When TiAl3-type TaPd₃ is calculated with r2SCAN, the calculated energy band gap is 0.00 eV.
We ran r2SCAN on the palladium telluride PdTe₅ (space group P3̄m1) and found that its calculated energy band gap is 0.00 eV.
When the magnesium titanium oxide Mg₆TiO₈ (space group Fm3̄m) is calculated with HSE06, the calculated energy band gap is 5.55 eV.
When the lanthanum tin selenide La₂SnSe (space group I4₁/amd) is calculated with HSE06, the calculated energy band gap is 0.00 eV.
When the manganese cobalt copper germanide MnCoCuGe₂ (space group Pmma) is calculated with r2SCAN, the calculated energy band gap is 0.00 eV.
When matlockite-type barium fluorobromide (space group P4/nmm) is calculated with r2SCAN+rVV10, the calculated energy band gap is 5.31 eV. Experimentally, it has a band gap of 8.3 eV (excitation spectrum threshold).
We ran HSE06 on P2 Se6 Sr2 (space group P2₁/c) and found that its calculated energy band gap is 3.20 eV.
When the strontium niobium oxide Sr₄Nb₄O₁₁ (space group P4/mmm) is calculated with r2SCAN, the calculated energy band gap is 0.00 eV.
We ran r2SCAN+rVV10 on dimorphite (As4S3) (space group Pnma) and found that its calculated energy band gap is 2.12 eV.
When Ga2GeTe (space group I-42d) is calculated with HSE06, the calculated energy band gap is 1.13 eV.
When Sr₂SnO₄ (strontium orthostannate) (space group Cmce) is calculated with r2SCAN, the calculated energy band gap is 3.67 eV. Experiment gives Sr2SnO4 (Cmce) an optical gap of 4.6 eV (roughly, at an unstated temperature, by optical absorption).
We ran r2SCAN+U on glaucochroite (CaMnSiO₄) and found that its calculated energy band gap is 3.25 eV.
We ran HSE06 on Li3WO4 (space group P2/c) and found that its calculated energy band gap is 1.10 eV.
We ran r2SCAN on the bismuth copper oxide Bi₂Cu₄O₅ (space group Pnna) and found that its calculated energy band gap is 1.33 eV.
We ran HSE06 on the cesium lithium antimonide Cs₂LiSb (space group Cmcm) and found that its calculated energy band gap is 1.57 eV.
We ran HSE06 on Ca3AlAs3 (space group Pnma) and found that its calculated energy band gap is 1.35 eV.